When a two-dimensional (2D) nanosheet of CdPSe3 (biaxial in-plane strain ε = +2%) is calculated with HSE06@PBE, the calculated band gap is 2.14 eV.
We ran PBEsol on NbIrSi2 in P21/m (at 6 GPa) and found that its calculated band gap is 0.00 eV.
When Zn2YLaCs2Te6 in C2/m is calculated with HSE06, the calculated smallest direct gap is 2.288 eV.
We ran PET-OMat-S (machine-learned potential) on Cd2ZnS2Se in I-4m2 (+1% biaxial strain in the (001) plane) and found that its volume is 25.3 Å³ per atom.
We ran r2SCAN on ZrO2 in Fm-3m (using the CeO2 cell parameters) and found that its calculated smallest direct gap is 3.526 eV. When unstrained ZrO2 (monoclinic, P21/c) is measured, the smallest direct gap is 5.3 eV (electron energy loss spectroscopy).
We ran PBEsol+D3(BJ) on AgSrSeF in P4/nmm and found that its volume is 18.6 Å³ per atom.
When WVCN in R3m (+2% axial strain in the [0001] direction) is calculated with LAK, the density of states within about 0.2 eV of the Fermi level is 0.401 states/eV per atom and the mean Fermi velocity is 4.831 10⁵ m/s.
When Al4NiGd in Cmcm is calculated with PBE+U, the net moment is 0.00 μB per atom.
We ran r2SCAN on TiMnCsF6 in Imma and found that its net moment is 0.44 μB per atom.
When La2FeAlO6 in R-3 (+1.5% biaxial strain in the (0001) plane) is calculated with r2SCAN+rVV10 (remark: not the ground state), the net moment is 0.50 μB per atom.
We ran r2SCAN+D4 on In2Ga2SSe3 in P3m1 (+1% uniaxial strain along [1-100]) and found that its volume is 26.4 Å³ per atom.
When ordered Ta1.5Nb1.5Sn in R32 (using the Ta3Nb3Ge2 cell parameters) is calculated with LDA, the density of states within about 0.2 eV of the Fermi level is 1.251 states/eV per atom.
When HfMoN2 in P-6m2 is calculated with PBE, the elastic Debye temperature is 588.4 K.
When ordered In0.2Ga0.4Al0.4Sb in Imm2 (P = 2 GPa) is calculated with MACE-MPA-0 (machine-learned potential), the volume is 29.8 Å³ per atom.
We ran PBE on TiMoHf2O8 in P-4m2 and found that its net moment is 0.16 μB per atom.
We ran HSE06@PBE on a two-dimensional (2D) nanosheet of GaS and found that its calculated band gap is 3.23 eV.
We ran PBE+D3(BJ) on ordered Mg0.5Zn0.5Br2 in P2/m and found that its mean electron mass is 0.35 electron masses.
When OsLiGe2O6 in Fm-3m is calculated with PBE, the density is 6.341 g/cm³, the mean distance to the nearest neighbour is 2.061 Å, the lattice constant a is 7.715 Å and the mean distance from the Ge site to its 12 nearest neighbours is 2.728 Å.
When ordered Al0.5In0.5P0.5As0.5 in R3m (under biaxial strain of +1.6% in the (11-20) plane) is calculated with LDA, the mean electron mass is 0.08 electron masses.
We ran GFN1-xTB (tight binding) on ordered Sn0.125Ge0.875 in Amm2 (+1% axial strain in the [100] direction) and found that its volume is 25.3 Å³ per atom.
We ran optB88-vdW on ordered Ta0.5Nb0.5As0.25P0.75 in Cm (under biaxial strain of -1.2% in the (010) plane) and found that its energy relative to the unstrained cell is 4.639 meV/atom and its mean in-plane stress, positive in tension is -3.819 GPa.
We ran PET-OMAD-S (machine-learned potential) on SnSi5Ge6 in Pm and found that its shear modulus (Hill average) is 38.71 GPa, its Young's modulus (Hill average) is 98.15 GPa, its Poisson's ratio (Hill average) is 0.268, its Vickers hardness (empirical estimate) is 5.845 GPa, its longitudinal speed of sound in a polycrystal is 5.319 km/s and its transverse speed of sound in a polycrystal is 2.995 km/s.
When A7 Sb (under biaxial strain of -1.5% in the (10-10) plane) is calculated with LDA (remark: doubtful: the k-mesh, or the interpolation on it, may be too coarse), the density of states within about 0.2 eV of the Fermi level is 0.083 states/eV per atom.
When ordered In0.5Ga0.5P in P3m1 (under biaxial strain of +4.5% in the (0001) plane) is calculated with WC, the volume is 24.3 Å³ per atom.